With GW (G₀W₀@PBE), we obtain for TiAsCl (space group P3m1, trigonal) a theoretical band gap of 0.8 eV.

With PBEsol, we obtain for K3TaNb2O9 (space group Cmmm, orthorhombic) a longest distance from Nb to its first shell of neighbours of 1.994 Å.

With Stillinger-Weber (force field), we obtain for HgZnTe2 (space group P-4m2) a shear modulus (Hill average) of 16.64 GPa, a Young's modulus (Hill average) of 44.67 GPa, an elastic constant C11 of 75.87 GPa, an elastic constant C12 of 30.48 GPa, an elastic constant C13 of 37.06 GPa and an elastic constant C33 of 63.31 GPa.

With PBE+D3(BJ), we obtain for defect chalcopyrite HgGa2Se4 (space group I-4) a mean electron effective mass of 0.11 electron masses.

When SrCoO3 (Pm-3m) is measured, the saturation moment per atom is 0.5 μB (cubic perovskite). With HSE06, we obtain for cubic perovskite strontium cobaltate a net magnetic moment of 0.8 μB per atom.

With MACE-MPA-0 (machine-learned potential), we obtain for AlV (space group P-6m2, hexagonal) a formation energy of -0.1 eV per atom.

With PBEsol, we obtain for Mn2Fe5Ni (space group Amm2, orthorhombic) a lattice constant a of 3.907 Å, a lattice constant b of 5.626 Å, a lattice constant c of 7.824 Å, a density of 8.648 g/cm³ and a mean distance to the nearest neighbour of 2.398 Å.

With PET-MAD-S 1.6 (machine-learned potential), we obtain for Ta6NbC7 (space group R-3m) a lowest optical phonon at the zone centre (negative if imaginary) of 60.91 cm⁻¹.

In the lab, unstrained SiC (cubic, F-43m) shows a smallest direct gap of 6.0 eV (300 K). Calculations on 19H-carborundum (biaxial ε∥ = +2.4%, (0001) plane) with r2SCAN yield a theoretical smallest direct gap of 3.483 eV.

Calculations on Zn2InAl3O8 (space group R-3m, rhombohedral) (strained +2.4% in shear between [1-100] and [0001]) with PBEsol (remark: doubtful) yield a hole mass (harmonic mean over directions) of 1.732 m_e.

As measured, SnSe2 (P-3m1) has an electron mass of 0.4 m_e (single crystal, effective mass, n-type, uncertainty 0.2). With rev-vdW-DF2, we obtain for CdI2-type stannic selenide (strained +1.8% in shear between [1-100] and [0001]) (remark: doubtful: the gap is so narrow that the bands may be inverted) a mean electron effective mass of 0.26 electron masses.

Calculations on CoRu3Si4 (space group Pm, monoclinic) with PBE yield a shortest distance from Si to its first shell of neighbours of 2.350 Å and a longest distance from Si to its first shell of neighbours of 2.959 Å.